{"formula": "Zn4SeS3", "sg": "I-42m, tetragonal", "xc": "DFT-r2SCAN", "average volume per atom [Å³/atom]": 20}
{"formula": "InNaGeSiAs4", "sg": "I-4, tetragonal", "xc": "r²SCAN+rVV10", "crystallographic density D_x [g cm⁻³]": 4.47, "energy relative to competing phases [meV atom⁻¹]": 115, "cohesive energy per atom [eV per atom]": 3.27}
{"formula": "RuMg", "sg": "P4/mmm, tetragonal", "xc": "DFT-r2SCAN", "crystallographic density D_x [g cm⁻³]": 6.63, "energy relative to competing phases [meV atom⁻¹]": 279, "cohesive energy per atom [eV per atom]": 3.84, "total density of states (TDOS) at E_F [per eV per atom]": 0.62}
{"formula": "Nb6InSi", "sg": "Pmna", "xc": "DFT-r2SCAN", "crystallographic density D_x [g cm⁻³]": 8.21, "energy relative to competing phases [meV atom⁻¹]": 55, "cohesive energy per atom [eV per atom]": 5.94, "total density of states (TDOS) at E_F [per eV per atom]": 1.15}
{"formula": "Pt5AsSe3", "sg": "P21", "xc": "DFT-r2SCAN", "formation enthalpy [eV per atom]": -0.4}
{"formula": "SiP", "sg": "P6_3/mmc, hexagonal", "xc": "r²SCAN+rVV10", "incompressibility [GPa]": 41}
{"formula": "Sc2Ba3Si3Te12", "sg": "Ia-3d, cubic", "xc": "r²SCAN+rVV10", "crystallographic density D_x [g cm⁻³]": 5.10, "energy relative to competing phases [meV atom⁻¹]": 100, "cohesive energy per atom [eV per atom]": 3.95}
{"formula": "Li2Ge2O5", "sg": "Imm2, orthorhombic", "xc": "DFT-r2SCAN", "net magnetization [μ_B/atom]": 0.0}
{"formula": "MgLaSiN3", "sg": "Cc, monoclinic", "xc": "DFT-HSE06", "calculated direct band gap [eV]": 3.03, "calculated band gap including spin-orbit coupling [eV]": 2.86, "crystallographic density D_x [g cm⁻³]": 4.82, "energy relative to competing phases [meV atom⁻¹]": 48}
{"formula": "PdTa2Se6", "sg": "C2/m, monoclinic", "xc": "r²SCAN+rVV10", "current spin polarisation (positive for majority spin) [%]": 0.00, "r.m.s. velocity on the Fermi surface [10⁵ m/s]": 3.63, "minimum plasma frequency over all directions [eV]": 0.28, "product of bulk resistivity and electron mean free path [10⁻¹⁶ Ω m²]": 81.8, "best-axis resistivity scaling figure of merit ρ_0 × λ [10⁻¹⁶ Ω m²]": 32.9, "ħω_p,a [eV]": 0.30}
{"formula": "(221)-oriented Zr3Si2 surface", "sg": "P4/mbm, tetragonal", "xc": "DFT-r2SCAN", "surface energy [J m⁻²]": 2.1}
{"formula": "GaZnGeN3", "sg": "P2_1, monoclinic", "xc": "DFT-HSE06", "300 K lattice thermal conductivity (LTC) along a from the Peierls–Boltzmann equation using HSE06 [W m-1 K-1]": 63.93, "lattice thermal conductivity κ_b at 300 K from HSE06 BTE calculations [W m-1 K-1]": 80.25, "HSE06 lattice thermal conductivity κ_lat in the c direction at 300 K from the phonon Boltzmann equation [W m-1 K-1]": 69.63, "cutoff MFP giving half of the total lattice thermal conductivity at 300 K by the BTE with the HSE06 hybrid functional [nm]": 584.2, "κ_L,avg (300 K, isotopically pure, BTE, HSE06) [W m-1 K-1]": 76.52, "relative weight of the four-phonon channel in the scattering of phonons that carry heat, from HSE06-based Boltzmann transport at 300 K [%]": 3.0}
{"formula": "CsHgBr3", "sg": "Pm-3m", "xc": "DFT-HSE06", "calculated band gap [eV]": 0.0, "experiment": "CsHgBr3 (trigonal noncentrosymmetric, P32): band gap = 3.0 eV (powder, UV-vis diffuse reflectance)"}
{"formula": "RhLuGe2", "sg": "Pnma, orthorhombic", "xc": "DFT-HSE06", "calculated band gap [eV]": 0.0}
{"formula": "GaGeCN", "sg": "P3m1, trigonal", "xc": "DFT-r2SCAN", "average volume per atom [Å³/atom]": 12}
{"formula": "epsilon-VO5P", "sg": "Cc, monoclinic", "xc": "DFT-HSE06", "calculated direct band gap [eV]": 3.33}